Simulation summary

PBEsol run on ordered Hf₀.₅Ti₀.₅N in P-6m2, no. 187, -1% uniaxial deformation along [1-100] finished: strain averaged over the two transverse directions = 0.215 %
r²SCAN run on FeNi₅O₈ in R-3m, no. 166 finished: total magnetic moment per atom = 0.3 μB per atom
rVV10 run on FeSb₂ in I4/mcm, no. 140 (remark: not the ground state; doubtful) finished: energy difference ΔE with respect to the Pnnm phase = 200.6 meV atom⁻¹
PBE+D3(BJ) run on SnSSe in C2/m (remark: doubtful) finished: static εr = 18
r²SCAN run on ordered Hf₀.₇₅Ti₀.₂₅O₂ in I-42m, no. 121, +2.4% uniaxial deformation along [110] finished: a-axis length = 4.999 angstrom, c lattice constant = 10.36 angstrom, crystallographic density Dx = 9.135 g/cm^3, mean distance to the closest neighbouring atom = 1.968 angstrom, smallest first-neighbour distance of oxygen = 1.840 angstrom, distance from O to its farthest first-shell neighbor = 2.242 angstrom
PBE run on KCrF₃ in C2/m, no. 12, -2.4% biaxial strain parallel to (001) finished: maximum local spin moment = 3.715 μB, energy difference ΔE with respect to the unstrained lattice = 5.557 meV atom⁻¹, avg. in-plane stress (+ = tension) = -2.295 GPa [measured: KCrF3 (C2/m): ordered moment 3.34 μB (for Cr, at 10 K, by neutron diffraction, on a polycrystal)]
PBE run on NbTiSiGe in Pmmm, no. 47 finished: a-axis length = 3.639 angstrom, lattice parameter b = 3.801 angstrom, c lattice constant = 4.624 angstrom, crystallographic density Dx = 6.268 g/cm^3, mean distance to the closest neighbouring atom = 2.631 angstrom
PBEsol run on Cd2Al3GaS8 in C2, +4.5% biaxial strain in the (010) plane finished: me* = 0.24 mₑ
PBEsol run on BiGaTe3, sheet (remark: doubtful) finished: ionization potential (IP) = 4.3 eV
PBE run on SrAl₂HfO₆ in P4/mmm, no. 123 finished: me* = 0.59 mₑ
rev-vdW-DF2 run on TiSnS₂Se₂, sheet, using the HfSnS₂Se₂ cell parameters finished: D(E) averaged from about 0.2 eV below to about 0.2 eV above EF = 0.378 states/eV per atom
PBEsol run on ordered CdS₀.₆Se₀.₄ in R3m, no. 160 finished: computed band gap Eg = 0.6 eV